- cubic boron antimonide: HSE06@PBE calculated smallest direct gap 3.286 eV
- ZrGeTe$_4$ [Cmc2$_1$, no. 36], ε_[001] = -1.2%, uniaxial: r2SCAN+D3(BJ) volume 30 Å³ per atom; vs experiment: unstrained ZrGeTe4 (Cmc21): volume 29.04 Å³/atom (150 K, diffraction)
- rock-salt strontium telluride, +1.6% (001) biaxial strain, out-of-plane dimension fixed: DFT (PBEsol) calculated smallest direct gap 2.346 eV; vs experiment: unstrained SrTe (Fm-3m): smallest direct gap 3.6 eV (optical spectroscopy)
- Pb$_6$GdNa$_3$K [P6$_3$/mmc, no. 194]: PBE+U lattice constant a 10.81 Å, lattice constant c 7.174 Å
- W$_3$NbSi$_8$ [Immm, no. 71]: r2SCAN meta-GGA volume 14 Å³ per atom
- MnFeCoSn [F-43m]: PET-OMat-S (machine-learned potential) volume 13 Å³ per atom
- WHfO$_5$ [I4mm, no. 107], at 20 gigapascals: MACE-MPA-0 (machine-learned potential) volume 14 Å³ per atom
- ilmenite sodium antimonate, (0001) in-plane biaxial strain of -1%: DFT-LDA volume 13 Å³ per atom; vs experiment: unstrained NaSbO3 (R-3): volume 12.92 Å³/atom (diffraction)
- ordered Hf$_{0.75}$Zr$_{0.25}$O$_2$ [P-4m2, no. 115], at 12 gigapascals: DFT (PBE) lattice constant a 3.545 Å, lattice constant c 10.18 Å, density 9.794 g/cm³, mean distance to the nearest neighbour 2.066 Å
- inverse Heusler Mn2CoAl [F-43m], +1.6% biaxial strain in the (001) plane: MACE-MPA-0 (machine-learned potential) (remark: without LO-TO splitting) highest zone-center phonon 271 cm⁻¹
- WRuCo6 [P-6m2]: MACE-MPA-0 (machine-learned potential) lowest optical phonon at the zone centre (negative if imaginary) 112.4 cm⁻¹
- GaZn$_2$Hf [P4/mmm, no. 123]: DFT (PBEsol) bulk modulus 119 GPa